Calculated properties

Task: estimate the optPBE-vdW result for rhombohedral Co2Fe3Ga3 [R3m, no. 160] (at 3 GPa).
Answer: calculated energy gap 0.00 eV

Task: estimate the M06-SX result for beta-SnSe [Cmcm] (-1.5% biaxial strain in the (001) plane).
Answer: calculated energy gap 0.66 eV
Measurements on unstrained SnSe (Pnma) find a band gap of 0.91 eV (300 K, optical absorption edge).

Q: What does LDA give for tetragonal HfZn [P4/nmm, no. 129]?
A: The calculated energy gap is 0.00 eV.

Task: estimate the LDA result for rhombohedral As2SbSn [R3m, no. 160].
Answer: calculated energy gap 0.00 eV

Q: What does TM give for rhombohedral KTe2Ti [R3m, no. 160] (on the lattice of KZrTe2)?
A: The calculated energy gap is 0.00 eV.

Task: estimate the r²SCAN-L result for trigonal NbS3Se5W3 [P3m1, no. 156].
Answer: calculated energy gap 0.00 eV

Task: estimate the GW (G₀W₀@HSE06) result for monoclinic GeInS3 [C2/m, no. 12] (at 1 GPa).
Answer: calculated energy gap 2.03 eV

Task: estimate the WC result for rutile tin(IV) oxide [P4_2/mnm, no. 136].
Answer: calculated energy gap 1.00 eV
Experiment gives it a band gap of 3.5 eV (n-type electrode).

Q: What does r2SCAN give for davemaoite (monocalcium silicate) [Pm-3m, no. 221] (-2.25% biaxial strain in the (001) plane)?
A: The calculated energy gap is 5.09 eV.

Q: What does GW (G₀W₀@PBEsol) give for a sheet of ScGeBiTe4?
A: The calculated energy gap is 1.41 eV.

Q: What does PBEsol+DMFT give for rhombohedral AuPd2W [R-3m, no. 166]?
A: The calculated energy gap is 0.00 eV.

Q: What does HSE06 give for CsNbO3 [R3m]?
A: The calculated energy gap is 4.83 eV.

Task: estimate the HSE06 result for orthorhombic Ba2PdS [Imma, no. 74].
Answer: calculated energy gap 0.53 eV

Q: What does HSE12s give for B2 CoFe [Pm-3m] (-0.8% uniaxial strain along [001])?
A: The calculated energy gap is 0.00 eV.
As measured, unstrained CoFe (phase not stated) has a band gap of 0 eV (metallic, no gap).

Task: estimate the M06 result for Au2In2S3Te [C2].
Answer: calculated energy gap 1.96 eV

Q: What does PBEsol give for tetragonal FeHfNi6 [P4/mmm, no. 123] (+2% uniaxial strain along [001], other dimensions held)?
A: The calculated energy gap is 0.00 eV.

Task: estimate the HSE06+D3 result for orthorhombic Br (elemental bromine) [Cmce, no. 64].
Answer: calculated energy gap 2.95 eV

Q: What does HSE06 give for tetragonal AlH5Na2 [P4/mmm, no. 123]?
A: The calculated energy gap is 2.95 eV.

Q: What does rMS-RPBEl give for hexagonal ordered Mg6ZnIn1.5Ga0.5 [P-6, no. 174] (+1% biaxial strain in the (10-10) plane)?
A: The calculated energy gap is 0.00 eV.

Task: estimate the GW (G₀W₀@HSE06) result for rhombohedral CaO8Rb2Se2 [R-3m, no. 166].
Answer: calculated energy gap 7.71 eV

Q: What does HSE12s give for tetragonal Ba2GeHfO6 [P4/mmm, no. 123]?
A: The calculated energy gap is 5.08 eV.

Task: estimate the HSE06+D3(BJ) result for trigonal Mo2S8Zr [P-3m1, no. 164].
Answer: calculated energy gap 1.04 eV

Q: What does HSEsol give for MoPd2Ag [P4/mmm] (at 16 GPa)?
A: The calculated energy gap is 0.00 eV.

Q: What does HSE06 give for hexagonal ordered SrNi2Mg1.5Zn1.5 [P6/mmm, no. 191]?
A: The calculated energy gap is 0.00 eV.

Q: What does r2SCAN give for orthorhombic Al8NbNi2 [Immm, no. 71] (+1.5% biaxial strain in the (100) plane)?
A: The calculated energy gap is 0.00 eV.

Task: estimate the HSE06 result for La2Co2Ga [R-3m].
Answer: calculated energy gap 0.00 eV

Q: What does rev-vdW-DF2 give for orthorhombic BiCu [Pmma, no. 51] (+2% biaxial strain in the (001) plane)?
A: The calculated energy gap is 0.00 eV.
Experimentally, unstrained BiCu (phase not stated) has a band gap of 0 eV (a metal, no gap).

Task: estimate the HSE06 result for orthorhombic Mo2NbSi2V3 [Pmm2, no. 25] (+1% uniaxial strain along [010]).
Answer: calculated energy gap 0.00 eV

Q: What does HSE12s give for YAB (Al3B4O12Y) [R32, no. 155] (at 8 GPa)?
A: The calculated energy gap is 7.89 eV.
Experimentally, Al3B4O12Y (R32) at ambient pressure has an optical gap of 7.5 eV (ultraviolet transmission cutoff).

Q: What does r2SCAN give for rhombohedral Cr3Mo3Si2 [R-3, no. 148] (at 7.5 GPa)?
A: The calculated energy gap is 0.00 eV.

Task: estimate the HSE06@PBE result for triclinic Cl8I3Sb [P-1, no. 2].
Answer: calculated energy gap 2.06 eV

Task: estimate the LDA result for orthorhombic Pb2SrTe3 [Immm, no. 71] (on the lattice of SrSn2Te3).
Answer: calculated energy gap 1.03 eV